First-principles data

zinc-blende BP by LAK => average volume per atom 11.8 Å^3/atom; vs measured: volume 11.77 Å³/atom (diffraction)